DFT results

crystal; symmetry; system; experiment; method; bulk modulus B [GPa]
yttrium scandium indium nitride (Y2Sc3InN6); C2/m; -; -; r2SCAN; 189
InAl2Bi3; P3m1; -; -; r2SCAN; 41
cubic germanium(II) telluride; -; -; GeTe (R3m): bulk modulus = 49.9 GPa; SCAN; 53
TaNbC2; P-3m1; -; -; PET-OMAD-S (machine-learned potential); 286
rubidium auride; Pm-3m; -; -; PET-OMat-S (machine-learned potential); 12
ZrAs; Fm-3m; -; -; LDA; 136
elemental ruthenium; Fm-3m; -; Ru (P63/mmc): bulk modulus = 320.8 GPa (300 K); SevenNet-l3i5 (machine-learned potential); 319
In3AsSb2; Imm2; -; -; revPBE; 38
CdMgGe2O6; Pmn21; -; -; PET-OMAD-S (machine-learned potential); 199
diamond-cubic Ge; Fd-3m; -; bulk modulus = 77 GPa (diamond cubic); LDA; 72
Sc2GaN3; P-3m1; on the lattice of Sc2AlN3; -; PBE; 236
lithium bismuth titanium oxide (LiBiTi2O6); P4/mmm; -; -; SevenNet-0+D3(BJ) (machine-learned potential); 185
ordered Hf0.75Zr0.25Se2; P-4m2; -; -; SevenNet-0 (machine-learned potential); 97
titanium(IV) oxide; P3221; -; TiO2 (rutile, P42/mnm): bulk modulus = 215 GPa; MACE-MPA-0 (machine-learned potential); 34
indium monophosphide; P-6m2; -; InP (zincblende, F-43m): bulk modulus = 72.3 GPa (300 K, derived from measured elastic stiffnesses); PET-OMAD-S (machine-learned potential); 70
SnSiO4; I-4; -; -; MACE-MPA-0+D3(BJ) (machine-learned potential); 25
wurtzite indium monoarsenide; -; -; InAs (F-43m): bulk modulus = 61 GPa; GFN1-xTB (tight binding); 53
Ga4Te2SeS; P3m1; -; -; LDA; 31
Nb2Cu intermetallic; P4/mmm; -; -; PBEsol; 159
Ge7C; Pmn21; -; -; LDA; 86
In2Ga2As3Bi; P3m1; -; -; PET-OMat-S (machine-learned potential); 43
rock-salt lead monotelluride; Fm-3m; -; bulk modulus = 41 GPa (rock-salt); PBE; 38
ordered Zn0.5Hg0.5S; P3m1; same cell size and shape as CdHgS2; -; PET-OMat-S (machine-learned potential); 31
cobalt tetraphosphide; Immm; -; -; PBE; 22
CoCuAl intermetallic; P3m1; -; -; MACE-MPA-0 (machine-learned potential); 137
B20 cobalt monogermanide; P213; -; -; PBEsol; 185
BaSn2 intermetallic; P-3m1; -; -; PBEsol; 37
In2Au2SbAs2P; Pmm2; -; -; PET-OMat-S (machine-learned potential); 49
LiMgAgSn intermetallic; F-43m; -; -; PET-MAD-S 1.6 (machine-learned potential); 56
sodium aluminum germanide (NaAlGe); F-43m; -; -; MACE-MPA-0 (machine-learned potential); 42
barium mercury phosphide (BaHg2P2); P-3m1; -; -; PET-OMat-S (machine-learned potential); 46
Ca2NF; P-3m1; -; -; SevenNet-0+D3(BJ) (machine-learned potential); 68